DFT results

At the r²SCAN level, TiNa2TeO6 in #146 shows a V/N of 12.4 Å3/atom.
According to PET-MAD-S 1.6 (machine-learned potential), SnRhNb in #216 (-0.75% [111] uniaxial strain) has a V/N of 19.5 Å3/atom. In experiments on unstrained SnRhNb (F-43m), the volume is 19.21 Å³/atom (diffraction).
At the PET-OMat-S (machine-learned potential) level, InGa3P3Sb in P3m1 (at 1 GPa) shows a V/N of 24.0 Å3/atom.
At the vdW-DF2 level, CdSiN2 in #122 (ε_biax = -0.75% in the (001) plane) shows a V/N of 12.6 Å3/atom.
According to PET-MAD-S 1.6+D3(BJ) (machine-learned potential), Fr2TiCl6 in Fm-3m has a V/N of 29.7 Å3/atom.
According to optB88-vdW, Cs2H2FCl3 in #42 has a V/N of 25.8 Å3/atom.
At the DFT-LDA level, Sr3BaH4N4 in #44 shows a V/N of 14.9 Å3/atom.
According to HSE, Sn3Ta4Sc4Ge in #107 has a V/N of 20.8 Å3/atom.
At the r²SCAN level, Zn4SSeTe2 in #160 shows a V/N of 24.8 Å3/atom.
According to r²SCAN, AuPt2 in #139 has a V/N of 16.0 Å3/atom.
According to r²SCAN, Cd2Cu2Ba2S5 in #12 has a V/N of 23.2 Å3/atom.
At the DFT-LDA level, Cu2Mg2Ba in #139 shows a V/N of 21.6 Å3/atom.
At the DFT-LDA level, AgAlSeS in I212121 shows a V/N of 21.7 Å3/atom.
According to r2SCAN+D3(BJ), Zn2HgMg2O5 in #160 (at 12 GPa) has a V/N of 11.6 Å3/atom.
At the CAM-B3LYP level, chalcopyrite CuBSe2 in #122 (-1.5% [001] uniaxial strain) shows a V/N of 17.2 Å3/atom.
At the HSE level, Zn4BeS5 in #119 (ε_biax = +1.2% in the (001) plane) shows a V/N of 19.0 Å3/atom.
At the HSE level, ZrHfCa2SbP3 in #6 (at 2 GPa) shows a V/N of 22.1 Å3/atom.
At the DFT-LDA level, Ca2Ir2ZnSi in P4mm shows a V/N of 19.2 Å3/atom.
At the vdW-DF2 level, TiWTaC3 in #146 shows a V/N of 11.6 Å3/atom.
At the GGA-PBEsol level, ordered Ta0.75Nb0.25Pd in #139 shows a V/N of 15.8 Å3/atom.
According to BEEF-vdW, AcSCl in F-43m (+1% biaxial strain in the (111) plane) has a V/N of 30.0 Å3/atom.
According to PET-MAD-S 1.6 (machine-learned potential), CdZnS2 in P63mc has a V/N of 22.4 Å3/atom.
At the PET-OMAD-S+D3(BJ) (machine-learned potential) level, AlTlCu2Te4 in #121 shows a V/N of 27.8 Å3/atom.
According to DFT-LDA, Sn3Ag2Ba in #191 has a V/N of 25.6 Å3/atom.